With DFT (LDA), we obtain for WMo₄S₁₀ [Cm, No. 8] (remark: doubtful: it includes the strain energy of another functional's geometry) an enthalpy of formation of -1.08 eV per atom. With DFT-PBE, we obtain for Al6P5As [Cm] a ⟨d⟩ from the Al site to its 4 NNs of 2.467 Å. Calculations on Ta₂NbCo₉ [P-3m1, No. 164] ((10-10)-plane biaxial strain: -1%) with DFT-PBE yield a volume per atom of 11.8 Å^3/atom. Calculations on ScGaAlN₃ [Cmmm, No. 65] with SevenNet-l3i5 (machine-learned potential) yield a shear modulus (VRH average) of 124.5 GPa, a Hill-averaged Young's modulus of 313.0 GPa, a maximum zone-centre vibrational frequency of the computational cell of 709.3 cm-1 and a ΔE vs. I4mm order of 9.907 meV per atom. With SevenNet-0 (machine-learned potential), we obtain for Pb₃SnTe₄ [P4/mmm, No. 123] a second-order elastic constant C44 of 12.12 GPa, a VRH Poisson's ratio of 0.264, a longitudinal sound speed in the polycrystalline material of 2.995 km/s, a transverse sound velocity vt of the polycrystalline aggregate of 1.696 km/s and a Debye temperature derived from elastic moduli of 171.9 K. With DFT-r2SCAN, we obtain for C₂GeSi₅ [Cmm2, No. 35] an enthalpy of formation of 0.30 eV per atom. Calculations on Ba₂ScTaO₆ [P4/mmm, No. 123] ((001)-plane biaxial strain: -3.6%) with HSE06+D3(BJ)-ATM yield a calculated lowest direct band-gap energy E_dir of 2.660 eV. Experiment gives unstrained Ba2ScTaO6 (Fm-3m) a band gap of 4.66 eV (powder, diffuse reflectance). With DFT-PBEsol, we obtain for InGaO₃ [R3c, No. 161] (under uniaxial strain of +4.5% in the [0001] direction) an a of 5.213 Å, a c-axis length of 14.42 Å, a density of 6.825 g/cm^3, a mean NN distance of 1.983 Å, a shortest Ga–X distance (X in the first shell) of 1.948 Å and a longest Ga bond length in the first coordination shell of 2.141 Å. With PET-OMAD-S (machine-learned potential), we obtain for W₂Ti₂C₃Si [P-3m1, No. 164] (sheared by +2.4% between the [11-20] and [1-100] axes) a strain energy per atom of 2.509 meV per atom and a tangential stress of 2.957 GPa. With DFT-r2SCAN, we obtain for LaYO3 [P3m1] (-1.2% biaxial strain in the (11-20) plane) a calculated lowest direct band-gap energy E_dir of 4.842 eV. With SevenNet-0 (machine-learned potential), we obtain for HfZrNb₂N₄ [P2/m, No. 10] an enthalpy of formation of -1.36 eV per atom. Calculations on ZnCd₃Se₂Te₂ [P3m1, No. 156] with DFT-PBE yield a bulk modulus B of 40 GPa. Calculations on InGaSSe [R3m, No. 160] (under uniaxial strain of -1.5% in the [11-20] direction) with PBE+D3(BJ) yield an electron band mass of 0.13 m_e. With PBEsol+U, we obtain for CrF₂ [P2₁/c, No. 14] (biaxially strained by +2.4% in the (100) plane, cell otherwise fixed) a magnetization M of 1.33 μB/atom. With HSE06@PBE, we obtain for GeSi₃O₈ [P321, No. 150] a calculated lowest direct band-gap energy E_dir of 6.501 eV. Calculations on a sheet of GeSe with DFT-PBE yield a calculated lowest direct band-gap energy E_dir of 1.152 eV. Calculations on Al₂InGaO₆ [R3, No. 146] (under an applied pressure of 4 GPa) with DFT-PBE yield a calculated lowest direct band-gap energy E_dir of 3.586 eV. Calculations on In₂Al₂As₃Sb [R3m, No. 160] with DFT-PBEsol yield an a of 4.230 Å, a c-axis length of 41.76 Å, a density of 4.852 g/cm^3 and a mean NN distance of 2.553 Å. Calculations on ZrNi₆Si₆ [P6/mmm, No. 191] with DFT-r2SCAN yield an average DOS within approximately ±0.4 eV of the Fermi level of 0.533 states/eV per atom. With DFT (LDA), we obtain for NiCo₂Si₂ [P3m1, No. 156] a volume per atom of 11.3 Å^3/atom. Calculations on SnGeO₄ [I4₁/a, No. 88] with DFT-PBE yield a density of 6.528 g/cm^3, a mean NN distance of 1.852 Å, an a of 4.860 Å, a c-axis length of 11.00 Å and a ⟨d⟩ from the Sn site to its 8 NNs of 2.235 Å. With DFT-PBEsol, we obtain for Hf₂SnO₆ [P-3m1, No. 164] (fixed Hf₂TiO₆ cell) a mean NN distance of 2.127 Å and a ⟨d⟩ from the Sn site to its 8 NNs of 2.147 Å. Calculations on PbSi₃C₂Ge₂ [Pm, No. 6] (under uniaxial strain of +2% in the [001] direction) with DFT-PBE yield an a of 6.220 Å, a cell parameter along the b axis of 3.204 Å, a c-axis length of 14.52 Å, a density of 5.396 g/cm^3, a mean NN distance of 2.139 Å and a shortest Si–X distance (X in the first shell) of 1.847 Å. Calculations on hcp Mg [P63/mmc] (+0.75% uniaxial strain along [11-20]) with EAM (force field) yield a volume per atom of 22.9 Å^3/atom. When unstrained Mg (P63/mmc) is measured, the volume is 23.24 Å³/atom (diffraction). With PBE0@PBE, we obtain for GeSiO₄ [Cmmm, No. 65] ((001)-plane biaxial strain: +0.75%) a calculated lowest direct band-gap energy E_dir of 5.182 eV. With SevenNet-l3i5 (machine-learned potential), we obtain for Pt6HgSn [R-3m] a second-order elastic constant C11 of 228.4 GPa, a second-order elastic constant C12 of 164.3 GPa, a second-order elastic constant C13 of 125.0 GPa, a second-order elastic constant C33 of 277.0 GPa and a second-order elastic constant C44 of 11.18 GPa. Calculations on rock salt NiO with DFT-PBEsol (remark: not the ground state) yield an a of 4.113 Å, a density of 7.129 g/cm^3 and a mean NN distance of 2.057 Å. As measured, NiO (Fm-3m) has a = 4.177 Å (undoped) and a density of 6.809 g/cm³ (bunsenite, X-ray density). With DFT-PBEsol, we obtain for cubic HfO₂ [Fm-3m, No. 225] (under an applied pressure of 4 GPa) (remark: without LO-TO splitting) a highest phonon wavenumber at q = 0 (without LO–TO splitting) of 599 cm-1. In experiments on HfO2 (P21/c) at ambient pressure, the highest zone-centre phonon is 773 cm⁻¹ (Raman scattering). With SevenNet-0 (machine-learned potential), we obtain for Zn₄SnSiO₈ [I-4, No. 82] a frequency of the lowest Γ-point optical mode (negative values denote imaginary frequencies) of 78.60 cm-1. Calculations on Pb2MoO5 [C2/m] (+3% uniaxial strain along [100], other dimensions held) with DFT-PBEsol yield a strain energy per atom of 2.610 meV per atom and a stress along the uniaxial loading direction (positive for tension) of 2.047 GPa. Calculations on wurtzite ZnSe [P6₃mc, No. 186] with DFT-PBEsol yield a calculated energy gap of 1.07 eV. Experiment gives it a band gap of 2.8 eV (wurtzite, 0 K, direct). Calculations on TaNbN₂ [P-6m2, No. 187] ((0001)-plane biaxial strain: -1%) with PET-OMAD-S (machine-learned potential) yield a volume per atom of 10.3 Å^3/atom.